Ba2SnBi2 (space group Cmc21) by DFT-r2SCAN => cell volume per atom 41 Å³/atom
AgZn5 (space group Cmmm) by DFT-r2SCAN => cell volume per atom 15 Å³/atom
Pd8SbP2 (space group C2/m), -0.75% isotropic strain within the (100) plane by DFT-PBEsol => cell volume per atom 15 Å³/atom
Cs2ReF6 (space group P-3m1), +0.75% biaxial strain in the (0001) plane by DFT-r2SCAN => cell volume per atom 19 Å³/atom
LiS8 (space group Cm), pressure: 1.5 GPa by PET-OMAD-S (machine-learned potential) => cell volume per atom 20 Å³/atom
WAs2 (space group C2/m) by DFT-PBEsol => cell volume per atom 16 Å³/atom
In4AlN4Sb (space group R3m), +1% isotropic strain within the (0001) plane by DFT-PBEsol => cell volume per atom 17 Å³/atom
CrRu2ZnN (space group P4/mmm) by AM05 => cell volume per atom 12 Å³/atom
AgNCO (space group P-1) by HSE06+D3 => cell volume per atom 16 Å³/atom
Ba2Pd3SiZn4 (space group C222) by DFT-HSE06 => cell volume per atom 21 Å³/atom
L12 LaPd3 (space group Pm-3m) by rVV10 => cell volume per atom 19 Å³/atom [experiment: volume = 18.89 Å³/atom (diffraction)]
LiLa2AuO2Te2 (space group P-4m2) by MACE-MPA-0+D3(BJ) (machine-learned potential) => cell volume per atom 21 Å³/atom
Zr2PdNi3Al2 (space group P3m1) by DFT-r2SCAN => cell volume per atom 15 Å³/atom
Mg2Pb3GeSn2S8 (space group C2/m) by PET-MAD-S 1.6 (machine-learned potential) => cell volume per atom 23 Å³/atom
Sc3Y2Ga2N7 (space group R3m), +2.4% isotropic strain within the (0001) plane by DFT-PBEsol => cell volume per atom 12 Å³/atom
Zn3Sb2 (trizinc diantimonide) (space group C2/m), +1.2% isotropic strain within the (010) plane by DFT (LDA) => cell volume per atom 24 Å³/atom
Mg2PdAl (space group P4/mmm), -1.2% uniaxial strain along [100] by mBEEF => cell volume per atom 17 Å³/atom
Ti8Co6PdPt (space group P2/m) by SevenNet-l3i5 (machine-learned potential) => cell volume per atom 14 Å³/atom
CsVAs2O7 (space group C2), +4.5% biaxial strain in the (010) plane by DFT-PBEsol => cell volume per atom 20 Å³/atom
chalcopyrite silver gallium ditelluride, pressure: 2 GPa by DFT-r2SCAN => cell volume per atom 29 Å³/atom [experiment: AgGaTe2 (I-42d) at ambient pressure: volume = 29.51 Å³/atom (diffraction)]
Ag2HgSnSe2Te2 (space group C2) by optPBE-vdW => cell volume per atom 32 Å³/atom
RbAuF4 (rubidium tetrafluoroaurate(III)) (space group P4/mmm) by SG4 => cell volume per atom 20 Å³/atom [experiment: RbAuF4 (I4/mcm): volume = 18.86 Å³/atom (diffraction)]
Ni2CuIn5 (space group Imm2), at 16 GPa by r2SCAN+rVV10 => cell volume per atom 16 Å³/atom
RhCo3Ag3Cu (space group P-4m2), -1.5% isotropic strain within the (110) plane by SevenNet-l3i5 (machine-learned potential) => cell volume per atom 14 Å³/atom